MACE-MPA-0 (machine-learned potential) run on RuPb2SbO6 in P4/mmm, at 4 GPa finished: V/N = 13.2 Å3/atom
PET-OMat-S (machine-learned potential) run on Sr2ZnMoO6 in Fm-3m, at 4.5 GPa finished: V/N = 12.5 Å3/atom [measured: Sr2ZnMoO6 (I4/m) at ambient pressure: volume 12.46 Å³/atom (diffraction)]